rhombohedral AgAl4 (No. 166), -1% uniaxial strain parallel to [11-20] by r2SCAN => lattice parameter c 34.12 Å, ρ 4.440 g/cm3, average nearest-neighbor distance 2.807 Å, shortest Ag nearest-neighbour distance 2.814 Å, largest Ag–ligand distance in the first coordination shell 2.872 Å, average lateral strain 0.342 %
tetragonal CaCuO2 (No. 123), -1% uniaxial strain parallel to [100] by r2SCAN => lattice parameter c 3.167 Å, ρ 4.864 g/cm3, average nearest-neighbor distance 2.048 Å, shortest Ca nearest-neighbour distance 2.471 Å, largest Ca–ligand distance in the first coordination shell 2.493 Å, average lateral strain 0.294 %; vs lab value: unstrained CaCuO2 (P4/mmm): a = 3.853, c = 3.177 Å (powder)
tetragonal CaCu2O4Si (No. 121) by r2SCAN (remark: doubtful: two programs disagree under PBEsol) => lattice parameter c 7.300 Å
Fr2NbSeICl4 (I4mm) by r2SCAN (remark: doubtful: two programs disagree under PBEsol) => lattice parameter c 10.63 Å
chalcopyrite As2CdSn, under biaxial strain of -1.5% in the (100) plane by r2SCAN => lattice parameter c 11.85 Å, ρ 5.650 g/cm3, average nearest-neighbor distance 2.622 Å, shortest As nearest-neighbour distance 2.612 Å, largest As–ligand distance in the first coordination shell 2.648 Å, lattice strain perpendicular to the (100) planes 1.681 %; vs lab value: unstrained As2CdSn (chalcopyrite, I-42d): a = 6.093, c = 11.936 Å (300 K), density = 5.72 g/cm³
rhombohedral ClF6K (No. 148) by r2SCAN => lattice parameter c 7.106 Å, ρ 2.785 g/cm3, average nearest-neighbor distance 1.931 Å
rhombohedral H6MnNa3 (No. 148), under biaxial strain of -3.6% in the (11-20) plane by HSE06 => lattice parameter c 12.41 Å, ρ 2.115 g/cm3, average nearest-neighbor distance 1.821 Å, shortest Na nearest-neighbour distance 2.114 Å, largest Na–ligand distance in the first coordination shell 3.072 Å, lattice strain perpendicular to the (11-20) planes 2.141 %
rhombohedral AgBr6Ca2Li (No. 146), +4.5% uniaxial strain parallel to [1-100] by HSE06 => lattice parameter c 19.45 Å, ρ 3.765 g/cm3, average nearest-neighbor distance 2.785 Å, shortest Br nearest-neighbour distance 2.661 Å, largest Br–ligand distance in the first coordination shell 3.200 Å, average lateral strain -1.528 %
MgGeN2 (R-3m), -2% biaxial strain in the (10-10) plane by r2SCAN => lattice parameter c 14.57 Å, ρ 5.696 g/cm3, average nearest-neighbor distance 2.040 Å, shortest Mg nearest-neighbour distance 2.148 Å, largest Mg–ligand distance in the first coordination shell 2.181 Å, lattice strain perpendicular to the (10-10) planes 0.877 %; vs lab value: unstrained MgGeN2 (Pna21): density = 4.41 g/cm³ (X-ray density, X-ray powder diffraction)
monoclinic GeH2Se (No. 8) by r²SCAN+rVV10 (remark: doubtful: two programs disagree under rev-vdW-DF2) => lattice parameter c 7.786 Å
rhombohedral As4HgSc4Se (No. 160), +1.5% uniaxial strain parallel to [11-20] by HSE06 => lattice parameter c 52.29 Å, ρ 4.402 g/cm3, average nearest-neighbor distance 2.612 Å, shortest Se nearest-neighbour distance 2.571 Å, largest Se–ligand distance in the first coordination shell 2.755 Å, average lateral strain -0.642 %
FrInO2 (I-42d), -2% uniaxial strain along [100] by r2SCAN => lattice parameter c 8.736 Å, ρ 7.024 g/cm3, average nearest-neighbor distance 2.315 Å, shortest O nearest-neighbour distance 2.055 Å, largest O–ligand distance in the first coordination shell 2.061 Å, average lateral strain 0.932 %
hexagonal B2Co3Ho (No. 191), +1.5% uniaxial strain parallel to [11-20] by PBEsol (remark: doubtful) => lattice parameter c 2.940 Å, largest B–ligand distance in the first coordination shell 2.057 Å, average lateral strain -0.426 %; vs lab value: unstrained B2Co3Ho (P6/mmm): c = 3.029 Å (298 K)
trigonal Hg3SeTe5Zn3 (No. 156), at 1.5 gigapascals by r2SCAN (remark: doubtful: two programs disagree under PBEsol) => lattice parameter c 21.83 Å
tetragonal AsBaGaRh2 (No. 107), under biaxial strain of +0.5% in the (100) plane by r2SCAN => lattice parameter c 12.16 Å, ρ 7.537 g/cm3, average nearest-neighbor distance 2.630 Å, shortest Rh nearest-neighbour distance 2.419 Å, largest Rh–ligand distance in the first coordination shell 2.460 Å, lattice strain perpendicular to the (100) planes -0.362 %
delafossite AgInO2, -3% uniaxial strain parallel to [11-20] by HSE06 => lattice parameter c 18.99 Å, ρ 7.253 g/cm3, average nearest-neighbor distance 2.103 Å, shortest O nearest-neighbour distance 2.084 Å, largest O–ligand distance in the first coordination shell 2.195 Å, average lateral strain 0.749 %; vs lab value: unstrained AgInO2 (3-layer polytype, R-3m): a = 3.277, c = 18.887 Å (powder XRD)
tetragonal H4Lu2S2Sr (No. 139), -0.5% uniaxial strain parallel to [100] by HSE06 => lattice parameter c 18.87 Å, ρ 6.395 g/cm3, average nearest-neighbor distance 2.439 Å, shortest Sr nearest-neighbour distance 2.401 Å, largest Sr–ligand distance in the first coordination shell 2.408 Å, average lateral strain 0.108 %
tetragonal Ag2S4W (No. 121), +3% uniaxial strain parallel to [100] by r²SCAN+rVV10 => lattice parameter c 9.412 Å, ρ 5.181 g/cm3, average nearest-neighbor distance 2.322 Å, shortest S nearest-neighbour distance 2.236 Å, largest S–ligand distance in the first coordination shell 2.554 Å, average lateral strain -1.035 %
monoclinic SSe2 (No. 5), under biaxial strain of +2.4% in the (010) plane by r²SCAN+D3(BJ) => lattice parameter c 4.923 Å, ρ 3.937 g/cm3, average nearest-neighbor distance 2.235 Å, shortest Se nearest-neighbour distance 2.235 Å, largest Se–ligand distance in the first coordination shell 2.395 Å, lattice strain perpendicular to the (010) planes -2.973 %
AlSH (P1) by r²SCAN+D3(BJ) (remark: doubtful) => lattice parameter c 10.38 Å
Ga5P3Sb2 (I-4m2) by r2SCAN (remark: doubtful: two programs disagree under PBEsol) => lattice parameter c 28.63 Å
BeHg2Zn2Se5 (I-4m2), +2.4% uniaxial strain along [100] by HSE06 => lattice parameter c 29.12 Å, ρ 6.386 g/cm3, average nearest-neighbor distance 2.462 Å, shortest Zn nearest-neighbour distance 2.464 Å, largest Zn–ligand distance in the first coordination shell 2.487 Å, average lateral strain -0.708 %
tetragonal BaGeMn (No. 129), under biaxial strain of -1% in the (100) plane by r2SCAN (remark: doubtful: this method may have relaxed the cell to another structure than the given one) => lattice parameter c 9.970 Å, ρ 4.659 g/cm3; vs lab value: unstrained BaGeMn (P4/nmm): a = 4.521, c = 7.906 Å (diffraction)
CaAu2 (Imma) by r2SCAN (remark: doubtful: two programs disagree under PBEsol) => lattice parameter c 8.204 Å; vs lab value: a = 4.6, b = 7.085, c = 8.055 Å (diffraction, on the paper's own axes)